Simulation summary

[LAK] magnesium sulphate (Cmcm), -1.5% (001) biaxial strain: calculated energy band gap = 6.84 eV
[SCAN] HfTi2VO8 (Cmmm), +1.6% biaxial strain in the (010) plane: calculated energy band gap = 0.00 eV
[DFT (LDA)] ordered Ta₀.₅Nb₀.₅TiO₄ (Pmmm): calculated energy band gap = 0.00 eV
[HSE06@PBE] ordered Mg₀.₃₇₅Cd₀.₆₂₅O (Pm): calculated energy band gap = 1.90 eV
[TPSS] SrVP₂ (I4/mmm): calculated energy band gap = 0.00 eV
[GW (G0W0@PBE)] 6H-carborundum (P6₃mc), +1.6% (0001) biaxial strain: calculated energy band gap = 2.74 eV; vs lab value: unstrained SiC (6H, P63mc): band gap 3.03 eV (300 K)
[PW91] BiSbSeTe2, sheet: calculated energy band gap = 0.73 eV
[DFT-r2SCAN] ZrTa₃Nb₄N₈ (P3m1), +1.5% (0001) biaxial strain: calculated energy band gap = 0.00 eV
[DFT (LDA)] InScMn2O6 (P-3m1), spins ferromagnetic: calculated energy band gap = 0.00 eV
[DFT-r2SCAN] ordered ZnSe₀.₅Te₀.₅ (P3m1): calculated energy band gap = 1.01 eV; vs lab value: ZnSe0.5Te0.5 (alloy, F-43m): band gap 2.3 eV
[HSE06@PBE] ordered Mg₀.₇₅Zn₀.₂₅S (Cm): calculated energy band gap = 3.85 eV
[DFT-PBEsol] CuGaSSe (Cc): calculated energy band gap = 0.42 eV; vs lab value: CuGaSSe (I-42d): band gap 2.08 eV (experimental value quoted from Samanta)
[DFT-HSE06] ordered Mg₀.₅Hg₀.₅Se₀.₅Te₀.₅ (P3m1): calculated energy band gap = 0.99 eV
[DFT-PBEsol] orthorhombic lead dichloride, +4.5% biaxial (001) strain at constant perpendicular cell length: calculated energy band gap = 3.56 eV; vs lab value: unstrained PbCl2 (orthorhombic, Pnma): band gap 4.88 eV (298 K)
[HSE03] boron monoarsenide (Fmm2): calculated energy band gap = 0.33 eV; vs lab value: BAs (cubic (zinc blende), F-43m): band gap 1.82 eV (single crystal, 300 K, UV-visible absorption)
[HSE06@PBE] HfSSe, nanosheet, -1% equibiaxial in-plane strain: calculated energy band gap = 1.50 eV
[HSE06@PBE] forsterite (dimagnesium silicate): calculated energy band gap = 6.73 eV; vs lab value: band gap 8.4 eV (forsterite, single crystal)
[DFT-r2SCAN] ZrPtNiSi₂ (I-4m2): calculated energy band gap = 0.00 eV
[DFT (LDA)] ScBi₂AlO₆ (R3): calculated energy band gap = 1.80 eV
[PBE+U] Mg2TiMnO6 (P4/mmm) (remark: not the ground state): calculated energy band gap = 0.00 eV
[DFT (LDA)] NbWS₂Se₂ (Pm), uniaxial strain ε = +1.5% along [010]: calculated energy band gap = 0.00 eV
[B3LYP] AgBiCl₄ (C2/m): calculated energy band gap = 2.85 eV
[DFT-PBEsol] ordered In₀.₂₅Ga₀.₇₅Sb (P3m1), +3% (0001) biaxial strain: calculated energy band gap = 0.00 eV; vs lab value: unstrained In0.25Ga0.75Sb (alloy, F-43m): band gap 0.5 eV (polycrystal, 300 K, electrical and optical)
[GW (G0W0@PBE)] ordered Cd₀.₅Hg₀.₅Br₂ (P-4m2), +0.75% (001) biaxial strain: calculated energy band gap = 3.13 eV